First-principles data

Formula & Space group & Case & Functional & Remark & Result & lab value \\
\hline
monoclinic Sn2Se3 & C2/m, #12 & - & LDA & - & N(E) within ~0.4 eV of E_F 0.406 states/eV per atom & - \\
trigonal CoCu2In2 & P3m1, #156 & on the lattice of CoAu2In2 & WC & - & N(E) within ~0.2 eV of E_F 0.902 states/eV per atom; spin polarisation in the vicinity of the Fermi level -53.07 %; largest atomic spin magnetic moment 1.228 Bohr magnetons & - \\
rhombohedral CdSe & R3m, #160 & - & PBEsol & - & V/N 28.1 Å³/atom & CdSe (P63mc): volume 28.05 Å³/atom (diffraction) \\
CuAgCoBr4 & I-4 & +3% uniaxial strain along [110], other dimensions held & PBEsol & - & net magnetization 0.43 μB per atom & - \\
VIrCo & P63/mmc & +1.5% biaxial strain in the (0001) plane, other dimensions held & SG4 & - & N(E) within ~0.2 eV of E_F 0.728 states/eV per atom; energy difference ΔE with respect to the unstrained lattice 12.17 meV/atom; ⟨σ_∥⟩ (tension positive) 10.46 GPa & - \\
trigonal ZrTi2Pt3Si3 & P3m1, #156 & +2% biaxial strain in the (0001) plane, other dimensions held & PBEsol & - & lowest ω_opt(Γ) (< 0 if imaginary) 71.10 1/cm; average high-frequency dielectric constant 18.02; static refractive index n(0) averaged over directions 4.245 & - \\
Be2Si2P3Sb & C2 & - & LAK & doubtful: it includes the strain energy of another functional's geometry & E_f -0.25 eV atom⁻¹ & - \\
tetragonal CoSn2 & I4/mcm, #140 & +3% uniaxial strain along [110] & PBEsol & without LO-TO splitting & highest Γ-point phonon frequency 227 1/cm & - \\
tetragonal Mg3Cu2In & P4/mmm, #123 & -1.5% biaxial strain in the (001) plane & MS0 & doubtful: the k-mesh, or the interpolation on it, may be too coarse & energy difference ΔE with respect to the unstrained lattice 3.360 meV/atom; ⟨σ_∥⟩ (tension positive) -1.743 GPa & - \\
KTlS3 & Cmc21 & - & r²SCAN & doubtful & average high-frequency dielectric constant 5.896; static refractive index n(0) averaged over directions 2.428 & - \\
trigonal Zr2Sn3S7Se3 & P3m1, #156 & - & MACE-MPA-0+D3(BJ) (machine-learned potential) & - & V/N 22.8 Å³/atom & - \\
monoclinic HfSe3 & P2_1/m, #11 & +1.5% uniaxial strain along [010] & rVV10 & - & lowest ω_opt(Γ) (< 0 if imaginary) 41.57 1/cm & - \\
trigonal Ta4CP2N & P-3m1, #164 & - & PET-OMat-S (machine-learned potential) & - & Hill-averaged shear modulus G_H 102.7 GPa; Hill Young's modulus E_H 266.2 GPa; C11 320.8 GPa; C12 114.4 GPa; C13 201.2 GPa; C33 310.4 GPa & - \\
tetragonal CaRhSi5 & P4/mmm, #123 & - & PBEsol & - & N(E) within ~0.2 eV of E_F 0.328 states/eV per atom & - \\
tetragonal Sc2LaCu & P4mm, #99 & - & HSE06 & - & lowest ω_opt(Γ) (< 0 if imaginary) 75.05 1/cm & - \\
MgIn2Se2Te2 & P1 & - & DD-RSH-CAM & - & calculated minimum vertical band gap 2.163 eV & - \\
monoclinic Ag2CO3 & P2_1/m, #11 & +1.5% biaxial strain in the (010) plane, other dimensions held & r²SCAN & - & energy difference ΔE with respect to the unstrained lattice 2.480 meV/atom; ⟨σ_∥⟩ (tension positive) 2.012 GPa & - \\
orthorhombic Si3C2Ge & Imm2, #44 & - & PBEsol & - & bulk modulus K 157 GPa & - \\
InAlN2 & R3m & -0.8% biaxial strain in the (10-10) plane & PBEsol & without LO-TO splitting & highest Γ-point phonon frequency 730 1/cm & - \\
trigonal Y3As2Bi & P-3m1, #164 & -1.6% biaxial strain in the (0001) plane & r²SCAN & - & relative change in the (0001) interplanar spacing 1.304 % & - \\
tetragonal CaAgAsO4 & I-4, #82 & - & HSE06 & - & E_f -1.69 eV atom⁻¹ & - \\
rhombohedral ZrV2C2 & R-3m, #166 & - & MACE-MPA-0 (machine-learned potential) & - & bulk modulus K 189 GPa & - \\
tetragonal Li6S2Se & I4/mmm, #139 & - & LDA (VWN) & doubtful & CBM effective mass 0.39 m₀ & - \\
Y2TiNbGe2 & P-4m2 & - & HSE06 & - & N(E) within ~0.2 eV of E_F 0.433 states/eV per atom; spin polarisation in the vicinity of the Fermi level 44.38 %; Hill-averaged shear modulus G_H 62.51 GPa; Hill Young's modulus E_H 155.8 GPa; C11 169.9 GPa; C12 94.69 GPa & - \\